DFT results

formula, space group, system, method, remark, result, lab value
Fe5 Ga1, C2/m, -, r2SCAN meta-GGA, -, density of states N(E) averaged over approximately E_F ± 0.2 eV 0.483 states/eV per atom; spin polarization around the Fermi energy -22.49 %; largest local spin magnetic moment μ_spin 2.726 μ_B, -
Ba1 Bi2 La1 Ni2, P-3m1, -, HSE06 hybrid DFT, -, lowest optical phonon frequency at Γ (imaginary shown as negative) 54.62 cm⁻¹, -
ordered Ag2AuTa0.5Nb0.5S4, P-4m2, under biaxial strain of -3% in the (001) plane, RS-DDH, -, calculated bandgap 2.61 eV, -
Mg1 O6 Sn3 Zn2, Fmm2, -, r2SCAN meta-GGA, -, mean interatomic distance between zinc and its 4 nearest neighbouring atoms 2.080 Å, -
scheelite-type lutetium vanadate, I4_1/a, under +1.5% shear between [100] and [001], r2SCAN meta-GGA, without LO-TO splitting, top zone-centre optical mode 843 cm⁻¹, unstrained LuVO4 (I41/a): highest zone-centre phonon 830 cm⁻¹ (Raman)
Hf1 Mo1 Ni1 Si2, I-4m2, -, HSE12, -, calculated bandgap 0.00 eV, -
HfSe3, P21/m, -1.5% biaxial strain in the (001) plane, r2SCAN+rVV10, -, calculated bandgap 0.27 eV, unstrained HfSe3 (P21/m): band gap 1.02 eV
Au1 Ti1 Zr1, I4mm, -, EAM (force field), doubtful: it relaxed to a cell whose proportions differ from the given one's by over 8%, "second-order elastic constant C44 43.83 GPa; ν (Hill average) 0.397; longitudinal sound speed in the polycrystalline material 4.004 km/s; speed of sound (shear waves, polycrystal) 1.653 km/s; θ_D^el 204.9 K", -
F1 H1 O1 Zn1, Cm, -, DD-r2SCANH, -, calculated bandgap 7.69 eV, "F1 H1 O1 Zn1 (Pna21): optical gap 3.6 eV (298 K, direct transition assumed, UV-Vis Tauc plot)"
MoCu2Ni, P4/mmm, -, HSE12s, "doubtful: a missing or small moment may come from starting with too little spin, or none", mean atomic volume 12.7 Å³/atom, -
γ-indium(II) selenide, R3m, -0.8% strain applied along the [11-20] axis, r2SCAN+D3(BJ), -, unit cell dimension c 25.36 Å; mass density 5.462 g/cm^3; average nearest-neighbor distance 2.640 Å; shortest In–neighbor distance in the first coordination shell 2.640 Å; maximum distance from In to its first-shell neighbors 2.786 Å; avg. transverse strain ε_T 0.218 %, "unstrained InSe (rhombohedral, R3m): density 5.53 g/cm³; unstrained InSe (γ-3R, R3m): a = 4, c = 24.946 Å (single crystal)"
La2W4Pb3SiC2, I4mm, -, DFT (PBEsol), -, bulk modulus B_0 124 GPa, -
Cs2PdSe2, Immm, -, PBEsol+DMFT, -, largest lasting magnetic moment of any d shell in the paramagnetic regime 0.013 μ_B; maximum short-time (τ = 0) d-shell moment 0.771 μ_B, -
Zr2Al, I4/mcm, +4.5% uniaxial strain along [100], EAM (force field), -, lowest optical phonon frequency at Γ (imaginary shown as negative) 44.48 cm⁻¹, -
Ag2 Cu4 Pt1, I4/mmm, -, EAM (force field), doubtful: it relaxed to a cell whose proportions differ from the given one's by over 8%, G_VRH 28.03 GPa; VRH-averaged elastic modulus E 77.35 GPa; second-order elastic constant C11 160.1 GPa; second-order elastic constant C12 62.84 GPa; second-order elastic constant C13 97.18 GPa; second-order elastic constant C33 133.5 GPa, -
Cu1 Mg3 S3 Se1, Cm, -, DFT (PBEsol), -, bulk modulus B_0 60 GPa, -